| crystal | symmetry | system | experiment | functional | remark | result |
|---|---|---|---|---|---|---|
| NbTe2 | P63/mmc | no spin | NbTe2 (C2/m): density 7.62 g/cm³ | r²SCAN+D4 | - | crystallographic density D_x 6.94 g/cm³; density of states at the Fermi level 1.106 per eV per atom |
| CaIn2O4 | P-6 | - | - | the study of doping limits (r²SCAN, against HSE06's band edges) | - | CBM energy minus n-type Fermi-level pinning energy 0.90 eV; p-type doping limit above the VBM 1.40 eV |
| Zr4CuAl(211) | I422 | - | - | r2SCAN meta-GGA | - | surface energy γ 1.78 J/m² |
| LuPtSi | Pnma | - | - | r2SCAN meta-GGA | - | magnetization M 0.00 μ_B/atom |
| UFe2Ge2 | I4/mmm | - | - | r2SCAN meta-GGA | - | magnetization M 0.50 μ_B/atom |
| Ca3GeO | Pnma | - | Ca3GeO (Imma): band gap 0.8 eV (powder, diffuse reflectance) | HSE06 with spin-orbit coupling | - | HSE06+SOC band gap 0.63 eV; HSE06 valence-band split-off energy 0.168 eV; valence-band-edge spin splitting calculated with HSE06 0.000 meV; linear spin-splitting coefficient at the valence band maximum (HSE06) 0.00 eV Å; Rashba character of the spin texture around the valence band maximum in HSE06 0.00 %; HSE06 spin splitting at the conduction band minimum 0.000 meV |
| YScO3 | Pnma | - | - | r2SCAN meta-GGA | - | STH binding energy 0.468 eV; depth of the in-gap state of the self-trapped hole 1.83 eV |
| Tl3ZnCl5 | I4/mcm | - | - | HSEsol | - | volume per atom 27.4 A^3/atom |
| SrY2O4(010) | Pnma | atoms: as cut | - | G0W0@r²SCAN, with the vacuum from r²SCAN | - | quasiparticle ionisation energy (IE) from G_0W_0 6.00 eV; electron affinity χ at the G_0W_0 level -0.07 eV |
| BeB2C2 | Pmmn | - | - | the study of doping limits (r²SCAN, against HSE06's band edges) | - | CBM energy minus n-type Fermi-level pinning energy -1.49 eV; p-type doping limit above the VBM 0.43 eV; max(n-type doping limit below CBM, p-type doping limit above VBM) 0.43 eV |
| Zr2TcCo(211) | Fm-3m | - | - | r2SCAN meta-GGA | - | surface energy γ 2.46 J/m² |
| Ta3WRu | Cmcm | - | - | r2SCAN meta-GGA | - | volume per atom 16.6 A^3/atom |
| CaCe3Se4 | C2/m | - | - | r²SCAN+rVV10 | - | Wulff shape elongation 1.01; flatness of the equilibrium crystal shape 1.01; weighted surface energy γ̄ (Wulff shape) 0.711 J/m²; ΔE_f (5 nm particle) -1.981 eV/atom; ECS sphericity 0.81 |
| UNiSb2 | P4/nmm | - | - | r²SCAN+rVV10 | - | volume per atom 21.9 A^3/atom |
| TmIn2Sn | P4/mmm | - | - | r2SCAN meta-GGA | - | volume per atom 24.4 A^3/atom |
| AcTe(100) | Fm-3m | - | - | r²SCAN+rVV10 | - | vacuum work function 2.60 eV |
| Re2FeSi(001) | Imm2 | - | - | r2SCAN meta-GGA | on the ReFe side of (001), N next to Re, H to Fe and Re | E_a(NH3* dissociation, r2SCAN) 1.07 eV; r2SCAN transition-state energy for NH3 dissociation -0.024 eV |
| Sr2W2N5 | C2/m | neutral N-site vacancy (V_N), at the N-rich extreme | - | r2SCAN meta-GGA | - | E_f 2.04 eV |
| CsY3Cu2Te6 | C2/m | - | - | HSE06 hybrid DFT | - | theoretical minimum direct band gap 1.38 eV; theoretical SOC-corrected band gap 0.93 eV; crystallographic density D_x 5.38 g/cm³; decomposition energy (negative if stable) 0 meV per atom |
| V5B6 | Cmmm | (111) surface | - | r²SCAN+rVV10 | - | surface energy γ 3.64 J/m² |
| ScAsTe | P4/nmm | - | - | r²SCAN+rVV10 | - | volume per atom 22.1 A^3/atom |
| BaAu2Zn3 | C2/m | - | - | r2SCAN meta-GGA | - | bulk modulus K 60 GPa |
| Ta5NbC6 | C2/m | - | - | r2SCAN meta-GGA | - | elastic shear modulus 229 GPa; Young's modulus 560 GPa |
| TaAuBe | Pnma | - | - | r2SCAN meta-GGA | - | magnetization M 0.00 μ_B/atom |